Computed values

- TiNi4Zn2Ge (P4/mmm), ordered P4/mmm structure with 100% unlike-atom pairs: TM density of states within about 0.4 eV of the Fermi level 0.662 states/eV per atom
- CoPd2 (Immm), AFM ↑↓↑↓: DFT (PBEsol) density of states within about 0.4 eV of the Fermi level 1.388 states/eV per atom, largest spin moment on one atom 1.971 μB
- HfZrTa4Mo2C6 (Pm): DFT (PBEsol) density of states within about 0.4 eV of the Fermi level 0.324 states/eV per atom
- Co4In3Sn3 (P2/c): HSE06 hybrid DFT density of states within about 0.4 eV of the Fermi level 0.394 states/eV per atom
- Hf2ZrNbS8 (P3m1): rMS-RPBEl density of states within about 0.4 eV of the Fermi level 0.218 states/eV per atom
- BaNiSi (P213): DFT (PBEsol) density of states within about 0.4 eV of the Fermi level 0.392 states/eV per atom
- Nb2Re2S5Te3 (P3m1): r2SCAN+D3(BJ) density of states within about 0.4 eV of the Fermi level 0.738 states/eV per atom
- NiPt (P2/m), ε = +3% along [001], all other strain components zero: r2SCAN meta-GGA density of states within about 0.4 eV of the Fermi level 0.942 states/eV per atom, spin polarisation near the Fermi level -52.33 %, largest spin moment on one atom 0.965 μB; vs observed: unstrained Ni0.5Pt0.5 (alloy, Fm-3m): ordered moment 0.28 μB (for Ni, magnetic diffuse neutron scattering)